Simulation summary

compound, space group, functional, theoretical band gap [eV], experimental value
orthorhombic Lu₂TeO₆, "Pnnm, No. 58", HSE06 hybrid DFT, 5.2, -
tetragonal LiBO₂, "I4̄2d, No. 122", evGW0, 11.2, LiBO2 (P21/c): optical gap 7.56 eV (vacuum-UV transmission cutoff)
triclinic BrCl, "P1̄, No. 2", HSE06 hybrid DFT, 1.4, -
monoclinic LiMo₂O₄, "C2/m, No. 12", r²SCAN+rVV10, 0.2, -
tetragonal NaSrTaO₄, "P4/nmm, No. 129", HSE06 hybrid DFT, 3.6, -
cubic Lu₄Ta₃Os₉, "Pm3̄m, No. 221", r2SCAN meta-GGA, 0.0, -
monoclinic Sr₂MgP₂, "P2₁/c, No. 14", DD-r²SCANH with spin-orbit coupling, 2.8, -
hexagonal SrTh₂O₄(O₂), "P6₃/mmc, No. 194", r2SCAN meta-GGA, 4.0, -
LaTaO4, P2/c, DFT (PBE), 3.9, -
rhombohedral CsKSn₂O₃, "R32, No. 155", HSE06 hybrid DFT, 1.8, -
triclinic KSi₂BS₆, "P1, No. 1", HSE06 hybrid DFT, 3.5, -
LaH3, P63cm, GW (G0W0@r²SCAN), 1.8, LaH3 (Fm-3m): optical gap 1.87 eV
monoclinic Li₂CaThSe₄, "Pm, No. 6", HSE06 hybrid DFT, 3.0, -
CsRbMg2F6, Fm-3m, r²SCAN0, 10.4, -
La(CO3)(OH), Imm2, r²SCAN+rVV10, 5.0, -
orthorhombic SbSeI, "Pnma, No. 62", HSE06 hybrid DFT, 1.9, "optical gap 1.66 eV (single crystal, 300 K, optical transmission)"
hexagonal AuBi₂I, "P6₃/mmc, No. 194", r2SCAN meta-GGA, 0.0, -
tetragonal GdRu₅Si₃B, "P4/nmm, No. 129", r2SCAN meta-GGA, 0.0, -
cubic Lu₃Cu₃Sb₄, "I4̄3d, No. 220", r2SCAN meta-GGA, 0.5, -
W3Se2S4, Cmcm, HSE06 hybrid DFT, 1.4, -
AgZn2GaS4, Pmn21, HSEsol, 2.8, -
orthorhombic BaPbAu₂Cl₄F₂, "Cmm2, No. 35", r2SCAN meta-GGA, 2.3, -
rhombohedral Ra₂MgTeO₆, "R3̄m, No. 166", G0W0 with spin-orbit coupling, 5.3, -
stannite Cu2ZnSiTe4, I-42m, DD-r²SCANH with spin-orbit coupling, 0.9, band gap 1.47 eV (tetragonal)